Computed values

ZrSi2-type LuGe2 by r2SCAN -> formation energy -0.59 eV/atom
Ta12VO33 (C2) by r2SCAN (remark: the magnetic order is undecided) -> largest atomic moment 0.31 μB, magnetisation 0.02 T, size of the spin polarisation at Fermi level 57 %, lead of parallel spins over the best other order 0.0 meV per magnetic atom
La2Mn3O9 (#12) by r2SCAN -> shear modulus 116 GPa, Young's modulus 291 GPa
Zr2Ta3Hg2C4 (#164), (0001) surface by r2SCAN -> work function 4.44 eV
SrTaF7 (P21/m), (010) surface by r2SCAN -> surface energy 0.31 J/m2
In2SiF6 (#225) by r2SCAN -> flatness of the equilibrium shape 1, elongation of the equilibrium shape 1
Sr10As2Se7 (Pnnm), neutral Se vacancy by r2SCAN -> change of the net moment by a vacancy 0.00 μB
BeTe (beryllium telluride) (#136) by r²SCAN+rVV10 -> density 4.83 g/cm³, energy above competing phases 77 meV/atom, cohesive energy 3.58 eV/atom; vs experiment: BeTe (F-43m): cohesive energy = 661 kJ/mol (heats of formation); BeTe (zincblende, F-43m): density = 5.1 g/cm³
Ir8Zn4GaSi3 (#139) by r2SCAN -> density 15.36 g/cm³, energy above competing phases 46 meV/atom, cohesive energy 5.44 eV/atom, states at Fermi level 0.17 per eV per atom
GaGeSe (R-3m) by HSE06+D3 -> calculated least direct gap 1.00 eV, calculated band gap with spin-orbit coupling 0.96 eV, density 5.25 g/cm³, energy above competing phases 11 meV/atom
CaMgCdTe3 (#9), (310) surface by r²SCAN+rVV10 -> surface energy 0.40 J/m2
Bi31MoAs16S32 (#6) by r²SCAN+rVV10 -> volume 25.5 Å³/atom
Sr7CuBi2 (#36) by r²SCAN+rVV10 -> bulk modulus 22 GPa
Zn3WN4 (#121) by HSE06 -> net magnetic moment 0.00 μB/atom
ilmenite magnesium metastannate by the study of doping limits (r²SCAN, against HSE06's band edges) -> p-type doping limit above the valence-band top 2.02 eV, n-type doping limit below the conduction-band bottom 0.07 eV
Li2Ca5(CO3)6·2H2O (#14) by HSE06+D3 -> formation energy -2.12 eV/atom
CuAlTe2 (copper aluminium ditelluride) (#33) by r²SCAN+rVV10 -> volume 27.0 Å³/atom
ScIr5As (P4/mmm) by r2SCAN -> density 16.63 g/cm³, energy above competing phases 168 meV/atom, cohesive energy 6.43 eV/atom, states at Fermi level 0.70 per eV per atom
wolframite indium orthotantalate, neutral O vacancy defect by r²SCANh -> change of the net moment by a vacancy 0.00 μB
8H-carborundum by r²SCAN, without spin-orbit coupling, over all directions -> mean electron effective mass 0.40 m_e; vs experiment: SiC (α, wurtzite, P63mc): electron mass = 0.6 m_e
SnGeSi2H4 (#6) by r2SCAN -> calculated band gap 1.38 eV
Sc8C4S2IBr (#25) by r2SCAN -> formation energy -1.30 eV/atom
Ni4Zn3Sn (#12) by r2SCAN -> density 9.09 g/cm³, energy above competing phases 61 meV/atom, cohesive energy 3.47 eV/atom, states at Fermi level 0.42 per eV per atom
LiBaGa3N4 (#84) by an estimate of Ce³⁺'s light (r²SCAN+U ΔSCF and a learned potential's force constants, scaled to measurement) -> estimated energy of Ce³⁺'s 5d-4f emission 2.10 eV
Pd3Al5 (R-3m) by r2SCAN -> calculated band gap 0.00 eV
BeGaAlGeN4 (I-4) by HSE06 -> bulk modulus in HSE06 208 GPa, shear modulus in HSE06 135 GPa, Young's modulus in HSE06 334 GPa
K5TlBi4Se2S8 (#166) by r2SCAN -> electronic permittivity by r2SCAN 7.08
Ta3AsSe (#107) by r²SCAN+rVV10 -> density 12.65 g/cm³, cohesive energy 6.69 eV/atom, states at Fermi level 0.373 per eV per atom
Bi4Ru6O19 (P1) by HSE06 -> calculated band gap 0.92 eV
KLa12Sn2VO24 (#146) by r2SCAN -> volume 17.4 Å³/atom
GeO2 (germanium oxide) (#62) by HSE06 -> calculated least direct gap 5.07 eV, calculated band gap with spin-orbit coupling 5.00 eV, density 4.51 g/cm³, energy above competing phases 80 meV/atom; vs experiment: GeO2 (phase not stated): density = 4.228 g/cm³ (given as specific gravity); GeO2 (rutile, P42/mnm): band gap = 4.68 eV
TiMo3C4 (P-3m1), (10-12) surface by r2SCAN -> surface energy 2.23 J/m2